{"compound": "AgO2Rb5Te", "space_group": "P4/mmm, tetragonal", "method": "GW (G₀W₀@HSE06)", "calculated bandgap energy [eV]": 2.88}
{"compound": "ScTi3Bi2P2", "space_group": "P-3m1", "system": "P3m1 order with 2% unlike pairs", "method": "DFT-HSE06", "calculated bandgap energy [eV]": 0.00}
{"compound": "BiBr3 (bismuth bromide)", "space_group": "R-3, rhombohedral", "method": "rVV10", "calculated bandgap energy [eV]": 2.49}
{"compound": "Lu5SSe4", "space_group": "I4/mmm, tetragonal", "system": "-3% biaxial strain in the (001) plane", "method": "DFT-PBEsol", "calculated bandgap energy [eV]": 0.00}
{"compound": "chalcopyrite zinc tin phosphide", "system": "-2% biaxial strain in the (001) plane", "method": "DFT-HSE06", "calculated bandgap energy [eV]": 1.74, "experimental value": "unstrained ZnSnP2 (I-42d): band gap = 1.66 eV (298 K, direct)"}
{"compound": "In2Ga3P4As", "space_group": "Cm", "system": "-1% uniaxial strain along [100]", "method": "DFT-PBEsol", "calculated bandgap energy [eV]": 0.82}
{"compound": "Cd5SSeTe3", "space_group": "Cm", "system": "+4.5% biaxial strain in the (001) plane, other dimensions held", "method": "BEEF-vdW", "calculated bandgap energy [eV]": 0.31}
{"compound": "anatase titanium dioxide", "system": "-3% biaxial strain in the (001) plane", "method": "PBE0", "calculated bandgap energy [eV]": 4.83, "experimental value": "unstrained TiO2 (I41/amd): band gap = 3.31 eV (powder, diffuse reflectance)"}
{"compound": "FeInNa2O4", "space_group": "P2/m, monoclinic", "method": "DFT-r2SCAN", "calculated bandgap energy [eV]": 1.59}
{"compound": "N4PScZn2", "space_group": "I-4, tetragonal", "system": "on the lattice of Zn2GaPN4", "method": "DFT-PBEsol", "calculated bandgap energy [eV]": 2.01}
{"compound": "Ga4S3Te", "space_group": "Pm, monoclinic", "method": "HSE06+D3", "calculated bandgap energy [eV]": 2.03}
{"compound": "AgFePd2", "space_group": "P4/mmm, tetragonal", "method": "WC", "calculated bandgap energy [eV]": 0.00}